First-principles data

bromellite (BeO), -1.6% [0001] uniaxial strain; DFT (PBEsol); mean atomic volume: 6.8 Å³ per atom; vs experiment: unstrained BeO (P63mc): volume 6.90 Å³/atom (diffraction)
Zn2Mg3O5 in R-3m, at 4 GPa; DFT (LDA); mean atomic volume: 9.1 Å³ per atom
NiCoHfSi2 in I-4m2; MACE-MPA-0 (machine-learned potential); mean atomic volume: 13.6 Å³ per atom
MnLi3Na2O4 in Aea2; PBE+U; mean atomic volume: 11.9 Å³ per atom
Sn2AuAgNi4 in P4/mmm, under biaxial strain of +0.75% in the (001) plane; MACE-MPA-0 (machine-learned potential); mean atomic volume: 14.8 Å³ per atom
AlV in P-6m2, under biaxial strain of +1.5% in the (0001) plane; DFT (PBEsol); mean atomic volume: 14.5 Å³ per atom
PbCl2 in Fm-3m; RPBE; mean atomic volume: 31.0 Å³ per atom; vs experiment: PbCl2 (Pnma): volume 25.91 Å³/atom (diffraction)
BaSrTi2O6 in P4/mmm, at 12 GPa; DFT (PBE); mean atomic volume: 11.9 Å³ per atom
Al6N5P in P3m1, +2% biaxial strain in the (0001) plane; PET-MAD-S 1.6 (machine-learned potential); mean atomic volume: 12.0 Å³ per atom
AlIn5P6 in Pm, under biaxial strain of -1% in the (001) plane; PET-MAD-S 1.6+D3(BJ) (machine-learned potential); mean atomic volume: 24.1 Å³ per atom
MnBaSb2 in I4/mmm, under biaxial strain of +2.4% in the (001) plane; MACE-MPA-0 (machine-learned potential) (remark: not the ground state); mean atomic volume: 31.5 Å³ per atom; vs experiment: unstrained MnBaSb2 (I4/mmm): volume 31.22 Å³/atom (diffraction)
In2SiGeO7 in Cm, +0.8% [001] uniaxial strain; MACE-MPA-0 (machine-learned potential); mean atomic volume: 13.0 Å³ per atom
Ga2PSb in P3m1; MACE-MPA-0 (machine-learned potential); mean atomic volume: 25.5 Å³ per atom
Ga2MnLa in P4/mmm, under biaxial strain of -1.2% in the (001) plane; MACE-MPA-0 (machine-learned potential); mean atomic volume: 19.9 Å³ per atom
Sn3SeTe2 in P-3m1, +2.4% biaxial strain in the (0001) plane; DFT (PBE); mean atomic volume: 31.8 Å³ per atom
ScYO3 in R32; DFT (PBE); mean atomic volume: 13.3 Å³ per atom